Calculated properties

With SCAN+rVV10, we obtain for AgCo<sub>2</sub>Y (P4/mmm) (remark: doubtful: it relaxed to a cell whose proportions differ from the given one's by over 8%) an atomic volume of 17 Å³ per atom. With DFT (LDA), we obtain for CdScCsI<sub>6</sub> (P312) a formation energy from the elements of -1.4 eV/atom. With DFT-PBEsol, we obtain for BiLu<sub>2</sub>AsO<sub>8</sub> (C2) a calculated min. direct gap of 1.354 eV. With DFT-HSE06, we obtain for AlTa<sub>5</sub> (Cmmm) a formation energy from the elements of -0.1 eV/atom. With MACE-MPA-0 (machine-learned potential), we obtain for Zn<sub>2</sub>Mg<sub>4</sub>S<sub>3</sub>Se<sub>3</sub> (P3m1) a K<sub>0</sub> of 53 GPa. With MACE-MPA-0+D3(BJ) (machine-learned potential), we obtain for TaLaMg<sub>2</sub>O<sub>6</sub> (P2<sub>1</sub>/c) a K<sub>0</sub> of 148 GPa. Calculations on Na<sub>2</sub>LiSbSeS<sub>3</sub> (Cm) with DFT-PBEsol (remark: without LO-TO splitting) yield a maximum zone-center phonon frequency (no LO-TO splitting) of 377 cm⁻¹. With HSE03, we obtain for Co<sub>2</sub>TaB<sub>2</sub> (I4/mmm) (-1.5% biaxial strain in the (110) plane) (remark: without LO-TO splitting) a maximum zone-center phonon frequency (no LO-TO splitting) of 701 cm⁻¹. Calculations on LiZrRhPb (F-43m) with DFT-PBEsol yield a calculated bandgap of 1.3 eV. With DFT-PBEsol, we obtain for PtNi3Ge2Si2 (Amm2) an electrical resistivity at 300 K of 15 uOhm cm. Calculations on ordered Mg<sub>0.5</sub>Cd<sub>0.5</sub>Te (R3m) with DFT-r2SCAN yield a lattice parameter a of 4.607 angstrom, a c-axis lattice parameter of 22.50 angstrom, a mass per unit volume of 4.720 g/cc and an average nearest-neighbor distance of 2.808 angstrom. With SevenNet-l3i5 (machine-learned potential), we obtain for Sn<sub>2</sub>BaO<sub>3</sub> (C2/c) (+0.75% shear strain between [001] and [010]) a strain-induced change in total energy of -0.603 meV per atom and a τ of -0.033 GPa. Calculations on RbIO<sub>3</sub> (rubidium iodate) (Pmn2<sub>1</sub>) (on the lattice of CsIO3) with DFT-HSE06 yield a calculated bandgap of 3.9 eV. When unstrained RbIO3 (R3m) is measured, the optical gap is 4.0 eV (at an unstated temperature). With DFT-PBEsol, we obtain for ZnBr<sub>3</sub> (C2) a softest optical mode frequency at q = 0 (negative if unstable) of 28.40 cm⁻¹, a mean high-frequency relative permittivity of 3.820 and an isotropically averaged refractive index n(λ → ∞) of 1.954. Calculations on Ag<sub>2</sub>YMgSi<sub>2</sub> (P-3m1) with DFT-r2SCAN yield a mass per unit volume of 5.687 g/cc, an average nearest-neighbor distance of 2.670 angstrom, a lattice parameter a of 4.336 angstrom, a c-axis lattice parameter of 6.906 angstrom and an Ag-site bond length averaged over the 3 nearest neighbours of 2.541 angstrom. Calculations on ordered Ga<sub>2</sub>Te<sub>1.5</sub>Se<sub>1.5</sub> (P1) (at 4 GPa) with HISS yield an atomic volume of 26 Å³ per atom.